SmNbO4 (C2/c) by an optimally tuned hybrid (remark: 4f levels left out) -> calculated VBM–CBM gap 5.83 eV [observed: band gap = 4.95 eV (monoclinic fergusonite, powder, UV-vis diffuse reflectance)]
Ti2TaRe3 (P-3m1) by r²SCAN -> modulus of rigidity 113 GPa, tensile modulus 296 GPa
Ca2 Se1 Sn2 Te3 (P4mm) by r2SCAN+rVV10 -> net spin moment 0.00 μB per atom
ScFeRh2 (P4/mmm) by r²SCAN (remark: the magnetic order is undecided) -> largest atomic magnetic moment 3.48 μB, net magnetization 0.00 T, magnitude of the spin polarisation of the Fermi-level density of states 0.00 %, FM stabilisation energy against the most favourable competing order 0.0 meV per magnetic atom
ordered Cd$_{0.5}$Zn$_{0.5}$S (R3m), temperature: 300 by Boltzmann equation in PET-MAD, on a structure that the potential relaxed and DFT didn't -> MLIP-BTE fraction of phonon thermal conductivity arising from intermode tunneling at 300 K 2.15 %, relative contribution of four-phonon processes to the scattering of heat-carrying modes at 300 K, from the Boltzmann transport equation with a machine-learned potential 23.8 %, cutoff MFP giving half of the total lattice thermal conductivity at 300 K by the BTE with a machine-learned force field 63.9 nm, MLIP lattice thermal conductivity in the a direction at 300 K from the phonon BTE 6.85 W m⁻¹ K⁻¹, BTE-calculated LTC along the b axis at 300 K using a machine-learning force field (MLFF) 6.85 W m⁻¹ K⁻¹, c-axis lattice thermal conductivity at 300 K from the Boltzmann transport equation with a machine-learned potential 4.28 W m⁻¹ K⁻¹
Al3 Co2 Lu1 (P6/mmm) by r²SCAN -> crystallographic density D$_x$ 6.79 g/cm^3, E$_{hull}$ (compound itself excluded from the hull) 100 meV per atom, crystal binding energy relative to isolated atoms 4.52 eV/atom, DOS at the Fermi level 0.52 per eV per atom
Al2 F24 Ge4 Hg9 (P-3) by r2SCAN+rVV10 -> crystallographic density D$_x$ 7.73 g/cm^3, E$_{hull}$ (compound itself excluded from the hull) 26 meV per atom, crystal binding energy relative to isolated atoms 3.60 eV/atom, DOS at the Fermi level 0.06 per eV per atom
Ir2HgZnIn4 (P42/m) by HSE -> formation energy from the elements -0.35 eV/atom
Bi3 Cl1 S4 (R3m) by r²SCAN -> net spin moment 0.00 μB per atom
Cd2 Cu1 S6 Sb2 Tl1 (I-42m) by r²SCAN -> net spin moment 0.00 μB per atom
Ru1 Y1 Zr1 (Pnma) by GGA-PBEsol -> net spin moment 0.00 μB per atom
lithium telluride (Li$_2$Te) (Pnma) by HSE -> net spin moment 0.00 μB per atom
O5 Sc6 (C2/m) by r²SCAN -> Fermi-surface variation of the superconducting energy gap Δ calculated with r2SCAN 29 %, ξ$_{clean}$ (r²SCAN) 27 nm, defect-free London length λ$_L$ 83 nm, λ$_{ep}$⟨(ħω)²⟩ with the r²SCAN functional 740 meV², ω$_{log}$ (r2SCAN) 26.5 meV
Be1 S4 Zn3 (P-4m2) by r²SCAN -> formation energy from the elements -1.02 eV/atom
SrMg3Hg2 (P6/mmm) by r²SCAN -> crystallographic density D$_x$ 6.09 g/cm^3, E$_{hull}$ (compound itself excluded from the hull) 32 meV per atom, crystal binding energy relative to isolated atoms 1.63 eV/atom, DOS at the Fermi level 0.59 per eV per atom
ordered Hf$_{0.5}$Ti$_{0.5}$O$_2$ (P2$_1$2$_1$2) by r2SCAN+rVV10 -> volume 11.2 Å3/atom
Al1 Ga1 Pt1 (F-43m) by r²SCAN -> volume 17.2 Å3/atom
Ge1 Sb1 Te1 (P3m1) by HSE -> calculated VBM–CBM gap 0.24 eV
Se3 Sr1 (P-42$_1$m), temperature: 300 by HSE -> HSE06 BTE lattice thermal conductivity κ$_L$ in the best-conducting direction at 300 K 0.82 W m⁻¹ K⁻¹, direction-averaged LTC in the isotopically pure limit at 300 K (phonon BTE at the HSE06 level) 0.81 W m⁻¹ K⁻¹, relative contribution of four-phonon processes to the scattering of heat-carrying modes at 300 K, from the Boltzmann transport equation with HSE06 10.4 %, phonon MFP at 50% of cumulative κ$_L$ at 300 K from the HSE06 Boltzmann transport equation 7.0 nm, κ$_{lat}$ (a axis, 300 K, HSE06 BTE) 0.82 W m⁻¹ K⁻¹, lattice thermal conductivity along the b axis at 300 K from the Boltzmann transport equation with HSE06 0.82 W m⁻¹ K⁻¹
CrB-type HfAl (Cmcm) by r²SCAN -> modulus of rigidity 82 GPa, tensile modulus 201 GPa
PbLa2S4 (I-42d) by r²SCAN -> net spin moment 0.00 μB per atom
Be6 F1 Mg9 N7 O4 (P1) by HSE -> net spin moment 0.00 μB per atom
B3 Co1 Cr1 (Cmcm) by r²SCAN -> formation energy from the elements -0.32 eV/atom
Cr1 H2 O4 V1 (C2/m) by r2SCAN+U+rVV10 -> largest atomic magnetic moment 2.42 μB, net magnetization 0.00 T, FM stabilisation energy against the most favourable competing order -4 meV per magnetic atom
O6 Pa2 Sr1 (P-3m1) by r²SCAN -> phonon thermal conductivity κ$_{ph}$ in the direction where it is highest, from the Boltzmann equation with r2SCAN at 300 K 8.21 W m⁻¹ K⁻¹
Br3 Ca1 Cl2 Li1 (Pnma) by HSEsol -> calculated E$_g$^dir 2.89 eV, calculated band gap in the presence of spin-orbit coupling 2.85 eV, crystallographic density D$_x$ 3.08 g/cm^3, E$_{hull}$ (compound itself excluded from the hull) 49 meV per atom
dihafnium nitride (Hf$_2$N) (P4$_2$/mnm) by r²SCAN -> volume 15.4 Å3/atom
Ca1 N2 Ta1 (Fd-3m) by r2SCAN, from the optical spectrum -> plasma frequency of the Drude term 4.28 eV
B20 nickel monosilicide (P2$_1$3) by r²SCAN -> formation energy from the elements -0.37 eV/atom [observed: NiSi (Pnma): formation enthalpy = -86.3 kJ/mol]
Al1 O4 W1 (C2/m) by r2SCAN with independent particles and G0W0's gap, where absorption reaches 1 per μm (remark: by direct transitions alone, 0.10 eV above the indirect gap) -> absorption onset (α = 1 μm⁻¹) 2.81 eV
In2 Se3 Zn1 (R3m) by r²SCAN -> formation energy from the elements -0.66 eV/atom
La1 N2 O4 Ti2 Y1 (Pc) by r²SCAN -> formation energy from the elements -2.98 eV/atom